First-principles data

When K4ThS4 (C2/m, monoclinic) is calculated with mBEEF (remark: doubtful), the hole mass (harmonic mean over directions) is 2.166 m_e. When CdAsP (C2, monoclinic) is calculated with BEEF-vdW (remark: doubtful), the hole mass (harmonic mean over directions) is 0.707 m_e. As measured, unstrained ZnS (phase not stated) has a hole mass of 0.59 m_e. We ran N12 on 8H-zinc sulphide (P6_3mc, hexagonal) (-1.2% biaxial strain in the (11-20) plane) and found that its hole mass (harmonic mean over directions) is 0.467 m_e. Measurements on unstrained K2MnS2 (orthorhombic K2MnS2 type, Ibam) find an ordered moment of 2.279 μB (single crystal, for Mn, 4 K, single-crystal neutron diffraction). When K2MnS2 (Ibam, orthorhombic) (-1.5% uniaxial strain along [100]) is calculated with PBEsol, the hole mass (harmonic mean over directions) is 0.974 m_e, the largest spin moment on one atom is 4.056 μB, the energy relative to the unstrained cell is 0.538 meV/atom and the uniaxial stress, positive in tension is -0.348 GPa. We ran rev-vdW-DF2 on In3Al3S2Te4 (Cm, monoclinic) (on the lattice of In3Ga3S2Te4) and found that its hole mass (harmonic mean over directions) is 0.469 m_e. We ran rVV10 on C22H12S2 (P2_1, monoclinic) (+3% shear strain between [010] and [100]) (remark: doubtful: the cells may differ in a second way, such as a distortion that only some of them made, so their differences needn't come from the stated change) and found that its hole mass (harmonic mean over directions) is 1.516 m_e and its energy relative to the unstrained cell is 0.620 meV/atom. We ran r2SCAN on Cu2ZnGeS2Te2 (C2, monoclinic) and found that its hole mass (harmonic mean over directions) is 0.290 m_e. We ran v2-sregTM on YInCl6 (C2/c, monoclinic) and found that its hole mass (harmonic mean over directions) is 1.585 m_e. When C6H18I2N2Pd (C2/m, monoclinic) is calculated with r2SCAN+rVV10 (remark: doubtful), the hole mass (harmonic mean over directions) is 1.876 m_e. We ran WC on Ge2MgSSe2 (P-3m1, trigonal) and found that its hole mass (harmonic mean over directions) is 0.199 m_e. We ran OFR2 on SrPbIn2Al2Te8 (P422, tetragonal) and found that its hole mass (harmonic mean over directions) is 0.603 m_e. We ran vdW-DF2 on ordered MoS1.5Te0.25Se0.25 (Pm, monoclinic) and found that its hole mass (harmonic mean over directions) is 0.940 m_e. We ran TASK on OsP4 (C2221) and found that its hole mass (harmonic mean over directions) is 0.344 m_e. We ran PBEsol on ordered Al0.8In0.2P0.4Sb0.6 (Imm2, orthorhombic) (+0.75% uniaxial strain along [001]) and found that its hole mass (harmonic mean over directions) is 0.191 m_e, its energy relative to the unstrained cell is 0.264 meV/atom and its uniaxial stress, positive in tension is 0.436 GPa. We ran SCAN on K3SbO4 (P-43n, cubic) (-3% biaxial strain in the (001) plane) (remark: doubtful) and found that its hole mass (harmonic mean over directions) is 5.095 m_e. When MgCd2Zn3S6 (P3m1, trigonal) (+1% biaxial strain in the (11-20) plane) is calculated with r2SCAN, the hole mass (harmonic mean over directions) is 0.625 m_e, the energy relative to the unstrained cell is 1.472 meV/atom and the mean in-plane stress, positive in tension is 1.193 GPa.